PBE+D3(BJ) gives a sheet of WMoTe4 (Pm) (2 layers) a cleavage energy of 0.60 J/m2.
DFT-PBE predicts that rhombohedral PtTe (No. 166) (at a (0001) biaxial strain of +1%) has a density of states within about 0.4 eV of the Fermi level of 0.480 states/eV per atom.
DFT-r2SCAN predicts that P at the Si position (PSi) (site 1 of 5) in monoclinic Ge3Si5 (No. 6) (1 in every 20 substituted) has a lattice constant a of 5.493 Å, a lattice constant b of 3.902 Å, a lattice constant c of 7.780 Å, a mean distance from the doped site to its 4 nearest neighbours of 2.363 Å and a change in volume per atom of -0.716 %.
rev-vdW-DF2 predicts that tetragonal TlS (I4/mcm) has a formation energy of -0.34 eV/atom. In the lab, it shows a formation enthalpy of -52.72 kJ/mol (298 K).
HSE06@PBE gives a neutral vacancy on the S sublattice (VS) (next to 3 Ge) in monoclinic SnGeSSe (No. 6) (32-atom simulation cell) a calculated widest gap near the Fermi level of 0.352 eV and a calculated gap between filled and empty levels of 0.352 eV.
DFT (LDA) predicts that Sb at the Si position (SbSi) (site 3 of 4) in monoclinic LaTi3Si4 (No. 6) (Sb doping level: 6.25%) has a density of states within about 0.4 eV of the Fermi level of 0.604 states/eV per atom.
SevenNet-0 (machine-learned potential) predicts that a neutral Hg vacancy (site 3 of 3) in Cd3Hg3Se2Te4 (P3m1) (36-atom cell, from the pure elements) has a formation energy of 0.98 eV.
r²SCAN+D3(BJ) predicts that a two-dimensional (2D) nanosheet of monoclinic WMoS2Se2 (No. 6) (layer count 1) has a hole mass (harmonic mean over directions) of 0.491 m_e.
DFT-PBE predicts that a NiAs-type SnCu(10-10) slab (slab thickness = 3.5 Å) has a work function of 4.08 eV.
DFT-PBE gives the (111) surface of Ni (Fm-3m) (12.2 Å film) a density of states within about 0.2 eV of the Fermi level of 1.752 states/eV per atom, a spin polarisation near the Fermi level of -80.27 % and a largest spin moment on one atom of 0.743 μB.
DFT-PBE predicts that Ta2O5 (C2/m) has a calculated widest gap near the Fermi level of 3.300 eV and a calculated gap between filled and empty levels of 3.300 eV. Experiment gives Ta2O5 (phase not stated) a band gap of 3.9 eV.
PBE+D3(BJ) gives a two-dimensional (2D) nanosheet of monoclinic H4MgCdO4 (No. 12) (2 layers thick) an electron affinity of 1.64 eV.
rVV10 predicts that Nb at the W position (NbW) in trigonal WMoS4 (No. 164) (1 in every 6 substituted) (remark: doubtful) has a net spin moment of the cell of 0.196 μB and a largest spin moment on one atom of 0.029 μB.
DFT-r2SCAN predicts that an orthorhombic AuCuSn8(010) slab (No. 21) (slab thickness = 17.4 Å) (remark: doubtful) has a density of states within about 0.2 eV of the Fermi level of 0.453 states/eV per atom.
DFT-PBEsol gives a rhombohedral InGaPAs(11-20) slab (No. 160) (slab thickness = 6.2 Å) a calculated band gap of 0.54 eV.
DFT (LDA) gives demicheleite-(Br) (BiSBr) (remark: doubtful: it includes the strain energy of another functional's geometry) a formation energy of -0.75 eV/atom. As measured, it has a formation enthalpy of -168 kJ/mol, or -0.581 eV per atom (give or take 0.02, at 298 K, from decomposition pressures).
DFT-PBE predicts that Au at the Cd position (AuCd) (site 7 of 8) in trigonal Cd8SSe4Te3 (No. 156) (Au doping level: 4.17%) (remark: doubtful: the moment doesn't fit the electron count, so bands are partly filled on this k-mesh) has a calculated gap between filled and empty levels of 0.000 eV.
HSEsol predicts that an orthorhombic Ga2AlAs2Sb(010) slab (No. 44) (slab thickness = 6.2 Å) has an electron affinity of 4.77 eV.
DFT (LDA) predicts that the (101) surface of tetragonal TlInSe2 (I4/mcm) (10.4 Å film) has an ionization potential of 4.90 eV.
DFT-r2SCAN gives Se substituting for S (site 2 of 5) in a sheet of Hf2Zr3S10 (1 in 20) a lattice constant a of 3.686 Å, a lattice constant b of 16.03 Å, a height between the outermost atoms of 3.106 Å, a mean distance from the doped site to its 3 nearest neighbours of 2.687 Å and a change in area per atom of 0.321 %.
DFT-PBEsol gives the (001) surface of MnP-type PtGe (Pnma) (6.1 Å film) a mean distance to the nearest neighbour of 2.499 Å, a distance between the film's outermost nuclei of 5.156 Å and a shortest distance between two atoms of 2.470 Å.
DFT-PBEsol predicts that a rhombohedral KLuS2(11-20) slab (No. 166) (slab thickness = 8.0 Å) has an electron affinity of 2.06 eV.
optB88-vdW predicts that a two-dimensional (2D) nanosheet of orthorhombic WMoSe4 (No. 51) (layer count 1) has an electron affinity of 4.04 eV.
SevenNet-l3i5+D3(BJ) (machine-learned potential) predicts that S at the Se position (SSe) in orthorhombic FeSe2 (1 in every 16 substituted) has a substitution energy of -0.35 eV.